When K5CuSbAs [R3m] is calculated with HSE, the ΔEf is -0.42 eV per atom.
When hexagonal SnCuLa3Se7 [P63] is calculated with HISS, the calculated lowest direct bandgap is 2.636 eV.
When ZnO2 [Pa-3] (-0.5% biaxial strain in the (110) plane) is calculated with LDA, the calculated bandgap energy is 2.15 eV. In experiments on ZnO2 (Pa-3), the band gap is 4.6 eV (nanostructure, optical absorption).
When orthorhombic BiFe2SbO8 [Immm] (+2.4% uniaxial deformation along [100]) is calculated with HSE (remark: doubtful: the k-points may have missed a band edge, or a crossing of bands), the calculated bandgap energy is 1.99 eV.
When tetragonal SnBe2GeAs4 [I-4] is calculated with mBEEF, the ΔEf is -0.26 eV per atom.
When tetragonal Rh2Ti5Ta [P-4m2] is calculated with r²SCAN, the density of electronic states g(E) within roughly 0.2 eV on either side of the Fermi level is 1.222 states/eV per atom.
When Nb6Cu3Ag [Amm2] is calculated with GGA-PBEsol (remark: without LO-TO splitting), the highest Γ-point phonon frequency is 252 cm^-1.
We ran AM05 on GaB4As5 [Cm] and found that its me* is 0.29 m₀.